ZrVC2 (P4/mmm) (+1.5% biaxial strain in the (001) plane) was studied in r2SCAN, where its computed bandgap equals 0.00 eV.
AlBNP (No. 156) was studied in GW (G0W0@PBE), where its computed bandgap equals 2.23 eV.
Within revTPSS, Sn2Cd3MgO6 (No. 156) is found to have a computed bandgap of 0.00 eV.
zincblende gallium monoarsenide (No. 216) was studied in HSE06, where its computed bandgap equals 1.41 eV. Measurements on it find a band gap of 1.43 eV (bulk).
ZrSSe (No. 156) was studied in PBE+D3(BJ), where its computed bandgap equals 0.41 eV. As measured, ZrSSe (alloy, P-3m1) has a band gap of 1.32 eV (optical absorption).
Within PBEsol0, AgInSSe (Cc) is found to have a computed bandgap of 1.71 eV.
Within HSE06, 1T-hafnium(IV) sulfide is found to have a computed bandgap of 1.65 eV. Experiment gives HfS2 (P-3m1) a band gap of 1.7 eV.
Within HSE06@PBE, AlGa5As6 (No. 21) is found to have a computed bandgap of 1.03 eV.
V2NbTaO10 (No. 6) (biaxial ε∥ = -2.4%, (100) plane) was studied in HSE06, where its computed bandgap equals 3.32 eV.
GeSiO4 (C2) (at 4 GPa) was studied in PBEsol, where its computed bandgap equals 4.36 eV.
Within r2SCAN+rVV10, Zr2BiKO6 (No. 121) is found to have a computed bandgap of 2.81 eV.
A two-dimensional (2D) nanosheet of VFeS2Te2 was studied in MS2, where its computed bandgap equals 0.00 eV.
cristobalite-type BPO4 (I-4) was studied in r2SCAN, where its computed bandgap equals 8.28 eV.
A two-dimensional (2D) nanosheet of AlBSb2 was studied in PBE, where its computed bandgap equals 0.59 eV.
Within LDA, Mg5Zn3S4Se4 (Cm) (on the lattice of Cd5Zn3S4Se4) is found to have a computed bandgap of 1.47 eV.
In4SbAs3 (No. 215) was studied in SCAN, where its computed bandgap equals 0.00 eV.